Simulation summary

HSE06 predicts that Na3CuNb4O12 (P-1, #2) has a theoretical lowest direct bandgap of 2.92 eV. HSE06 predicts that K2Zn2ZrS5 (Cmc21, #36) has a theoretical lowest direct bandgap of 2.54 eV and a theoretical electronic band gap Eg with SOC included of 2.52 eV. HSE06 predicts that Na8TiAs4 (Fd-3m, #227) has a theoretical lowest direct bandgap of 1.77 eV and a theoretical electronic band gap Eg with SOC included of 1.72 eV. HSE06 gives germanium(IV) oxide (GeO2) (C2/c, #15) a theoretical lowest direct bandgap of 5.43 eV. Experiment gives GeO2 (rutile, P42/mnm) a band gap of 4.68 eV (10 K, optical absorption). HSE06 predicts that CaGa2SiO6 (P21/c, #14) has a theoretical lowest direct bandgap of 5.35 eV and a theoretical electronic band gap Eg with SOC included of 5.35 eV. r²SCAN+rVV10 predicts that Cs2RbIn2AlSe6 (C2) has a theoretical lowest direct bandgap of 2.02 eV. HSE06 gives RbPrO2 (R-3m, #166) (remark: 4f levels left out) a theoretical lowest direct bandgap of 4.81 eV and a theoretical electronic band gap Eg with SOC included of 4.73 eV. HSE06 predicts that LiNbO3-type zinc metagermanate has a theoretical lowest direct bandgap of 3.68 eV and a theoretical electronic band gap Eg with SOC included of 3.68 eV. r²SCANh predicts that 2H-SiC (P63mc) has a theoretical lowest direct bandgap of 5.13 eV, a theoretical density of 3.24 g/cm³ and a ΔE vs. competing phases of -312 meV atom⁻¹. Measurements on it find a density of 3.2 g/cm³ (2H wurtzite, single crystal, X-ray density, X-ray diffraction). Measurements on SiC (cubic, F-43m) find a smallest direct gap of 6.0 eV (300 K). HSE06 gives tetragonal BaO2 (I4/mmm) a theoretical lowest direct bandgap of 3.84 eV and a theoretical electronic band gap Eg with SOC included of 3.83 eV. HSE06 gives CaMgAsN3 (Cc, #9) a theoretical lowest direct bandgap of 4.30 eV, a theoretical electronic band gap Eg with SOC included of 4.20 eV, a theoretical density of 3.76 g/cm³ and a ΔE vs. competing phases of 27 meV atom⁻¹. r2SCAN gives dilithium tungstate-I a theoretical lowest direct bandgap of 5.69 eV.